- CrTeMo2O12 (I4mm): GGA-PBE (remark: doubtful: the gap is so narrow that the bands may be crossed or inverted) calculated energy band gap 0.1 eV
- ordered GaTe0.25Se0.75 (P3m1), +2.4% axial strain in the [11-20] direction: r2SCAN+rVV10 V/N 26 Å³ per atom
- Na3As-type trisodium antimonide: WC conduction-band effective mass 0.07 m₀
- ordered Ta0.5Nb0.5 (Cmmm), using the TaW cell parameters: r²SCAN (remark: without LO-TO splitting) highest-frequency Γ mode without LO–TO splitting 180 cm^-1
- cubic perovskite strontium manganese trioxide, 4.5 GPa: rSCAN calculated energy band gap 0.0 eV [experiment: SrMnO3 (4H hexagonal perovskite, P63/mmc): band gap = 2.5 eV (film, UV-Vis transmission)]
- TaWSe4 (C2/m), +3% biaxial strain in the (100) plane, other dimensions held: PBE+D3(BJ) (remark: doubtful) DOS near E_F (about ±0.4 eV) 0.452 states/eV per atom
- NaCl-type lithium hydride: GGA-PBE (remark: without LO-TO splitting) highest-frequency Γ mode without LO–TO splitting 588 cm^-1 [experiment: highest zone-centre phonon = 592 cm⁻¹ (zone-centre TO phonon)]
- HfFe2 (Fd-3m): GGA-PBEsol V/N 14 Å³ per atom
- TbPbCr3O7 (Cmm2): PBE+U a 10.99 Å, lattice parameter b 11.23 Å, unit-cell parameter c 5.551 Å
- ZnLiAl (P4mm), on the lattice of ZnGaAl: PET-MAD-S 1.6 (machine-learned potential) (remark: doubtful: it relaxed to a cell whose proportions differ from the given one's by over 8%) lowest zone-centre optic mode frequency (negative when imaginary) 161.6 cm^-1
- Mg2CdCaSe4 (Cm): r²SCAN conduction-band effective mass 0.22 m₀
- HfZrCrN3 (P3m1): MACE-MPA-0 (machine-learned potential) bulk elastic modulus 231 GPa
- HgAsNI2 (Amm2): DFT-LDA calculated energy band gap 1.0 eV
- Al2NP (P-3m1): DFT-LDA DOS near E_F (about ±0.2 eV) 0.293 states/eV per atom, average Fermi velocity 10.19 10⁵ m/s
- Ta2Mo2Ge3Si5 (Amm2): r²SCAN volumetric mass density 8.663 g/cm³, mean nearest-neighbor separation 2.657 Å, a 9.268 Å, lattice parameter b 4.649 Å, unit-cell parameter c 8.116 Å, average distance from the Ta site to its 10 nearest neighbors 2.684 Å
- Fe3CdSn (R3m), +0.75% biaxial strain in the (0001) plane: GGA-PBE net magnetic moment μ 1.3 μB/atom
- Ta3Ga (Cmmm): revPBE DOS near E_F (about ±0.2 eV) 0.861 states/eV per atom, average Fermi velocity 4.235 10⁵ m/s
- PbBi6Te10 (R-3m): GFN1-xTB (tight binding) V/N 30 Å³ per atom [experiment: volume = 33.75 Å³/atom (diffraction)]
- ordered Si0.5Ge0.5 (P3m1): GGA-PBEsol V/N 21 Å³ per atom
- Ga4Te2SeS, 2D sheet, uniaxial strain of +1% parallel to the shortest primitive vector: HSE06@PBE calculated direct gap E_g,dir 2.267 eV
- ordered Sn0.5Si0.5O2 (C2): SevenNet-l3i5 (machine-learned potential) lowest zone-centre optic mode frequency (negative when imaginary) 38.11 cm^-1
- TiVO4 (Cmmm), +1.5% biaxial strain in the (100) plane: WC net magnetic moment μ 0.2 μB/atom
- ZnBi (Pbca), +1.6% biaxial strain parallel to (001): DFT-LDA DOS near E_F (about ±0.4 eV) 0.144 states/eV per atom
- w-boron nitride (P63mc): GGA-PBE (remark: without LO-TO splitting) highest-frequency Γ mode without LO–TO splitting 1110 cm^-1 [experiment: BN (hexagonal, AA' stacking, P63/mmc): highest zone-centre phonon = 1367 cm⁻¹ (infrared spectroscopy)]